DFT results

## monoclinic Hf3Ti3C2N4 (Cm), zirconium substituting for titanium (next to 1 C and 5 N), 1 in 9
r2SCAN meta-GGA results
lattice parameter along the a axis: 10.45 Å
lattice constant b: 3.147 Å
unit-cell parameter c: 8.928 Å
mean distance between the dopant and its 6 nearest neighbours: 2.256 Å
change in cell volume per atom: 1.307 %

## orthorhombic K2S3 (dipotassium trisulfide) (Cmc21)
DFT (PBEsol) results
lattice parameter along the a axis: 7.167 Å
lattice constant b: 10.01 Å
unit-cell parameter c: 7.294 Å
mass density: 2.214 g/cm³
mean nearest-neighbour distance: 2.505 Å
shortest interatomic distance: 2.093 Å
observed: a = 7.309, b = 9.914, c = 7.473 Å (diffraction, on the paper's own axes), density = 2.1 g/cm³

## B1 yttrium monophosphide
r2SCAN meta-GGA results
lattice parameter along the a axis: 5.682 Å
observed: a = 5.661 Å (X-ray diffraction)

## sillimanite (Al2SiO5) (Pnma)
DFT (PBEsol) results
lattice parameter along the a axis: 7.694 Å
lattice constant b: 5.790 Å
unit-cell parameter c: 7.518 Å
observed: a = 7.681, b = 5.777, c = 7.488 Å (298 K, diffraction, on the paper's own axes)